In<sub>6</sub>NSb<sub>5</sub> (space group P-4m2); DFT (PBE); theoretical density 5.641 g cm⁻³; mean nearest-neighbor separation 2.726 angstrom; unit-cell parameter a 4.507 angstrom; cell length c 19.01 angstrom; ⟨d<sub>NN</sub>⟩ (N site, 4-fold coordination) 2.415 angstrom
WMo3O8 (space group Pmm2); r²SCAN+rVV10; theoretical density 7.353 g cm⁻³; mean nearest-neighbor separation 2.028 angstrom; unit-cell parameter a 2.814 angstrom; lattice constant b 9.876 angstrom; cell length c 4.874 angstrom; ⟨d<sub>NN</sub>⟩ (O site, 3-fold coordination) 2.032 angstrom
LuIn<sub>2</sub>AlO<sub>6</sub> (space group R3); DFT (PBEsol); theoretical density 7.507 g cm⁻³; mean nearest-neighbor separation 2.002 angstrom; unit-cell parameter a 5.373 angstrom; cell length c 14.00 angstrom
lutetium monotelluride (space group F-43m); DFT (PBEsol); theoretical density 6.919 g cm⁻³; mean nearest-neighbor separation 2.868 angstrom; unit-cell parameter a 6.623 angstrom; minimum distance from Lu to any other atom 2.868 angstrom
Li<sub>2</sub>VO<sub>3</sub> (space group Cc), spins antiparallel between neighbouring (001) planes; DFT (PBE); theoretical density 3.658 g cm⁻³; mean nearest-neighbor separation 1.938 angstrom
InGaSiO4 (space group C2/m); DFT (r2SCAN); theoretical density 4.536 g cm⁻³; mean nearest-neighbor separation 1.850 angstrom; unit-cell parameter a 12.01 angstrom; lattice constant b 6.965 angstrom; cell length c 4.845 angstrom; β angle of the conventional unit cell 91.57 deg
fcc titanium; DFT (PBE); theoretical density 4.583 g cm⁻³; mean nearest-neighbor separation 2.905 angstrom; unit-cell parameter a 4.109 angstrom; ⟨d<sub>NN</sub>⟩ (Ti site, 12-fold coordination) 2.905 angstrom [measured: Ti (fcc, Fm-3m): a = 4.116 Å (film, nanostructure, nanocrystalline, ECR plasma sputtered on NaCl, X-ray and electron diffraction); Ti (phase not stated): density = 4510 kg/m³ (100 K)]
In<sub>2</sub>Ga<sub>4</sub>AlN<sub>7</sub> (space group Imm2); DFT (PBEsol); theoretical density 6.106 g cm⁻³; mean nearest-neighbor separation 1.985 angstrom; unit-cell parameter a 3.257 angstrom; lattice constant b 3.258 angstrom; cell length c 32.47 angstrom; ⟨d<sub>NN</sub>⟩ (N site, 4-fold coordination) 2.002 angstrom
rock-salt tin selenide; DFT (PBE); theoretical density 5.892 g cm⁻³; mean nearest-neighbor separation 3.031 angstrom; unit-cell parameter a 6.063 angstrom; ⟨d<sub>NN</sub>⟩ (Sn site, 6-fold coordination) 3.031 angstrom [measured: a = 6.02 Å (diffraction); SnSe (orthorhombic, Pnma): density = 6.18 g/cm³]
rock-salt AgCl (space group Fm-3m), -1.5% biaxial strain in the (110) plane; DFT (PBEsol); theoretical density 5.936 g cm⁻³; mean nearest-neighbor separation 2.682 angstrom; min. Ag–1NN distance 2.682 angstrom; largest Ag–ligand distance in the first coordination shell 2.735 angstrom; strain perpendicular to the (110) plane 2.391 % [measured: unstrained AgCl (Fm-3m): density = 5.56 g/cm³ (single crystal, 293 K)]
Ga4SeS3 (space group P-3m1), P-3m1 order with 17% unlike pairs; PBE+D3(BJ); theoretical density 4.196 g cm⁻³; mean nearest-neighbor separation 2.387 angstrom; unit-cell parameter a 3.650 angstrom; cell length c 31.15 angstrom
HfZrGe<sub>2</sub>O<sub>8</sub> (space group C222); DFT (PBE); theoretical density 5.906 g cm⁻³; mean nearest-neighbor separation 1.951 angstrom; unit-cell parameter a 5.452 angstrom; lattice constant b 10.27 angstrom; cell length c 5.453 angstrom; ⟨d<sub>NN</sub>⟩ (Ge site, 6-fold coordination) 1.949 angstrom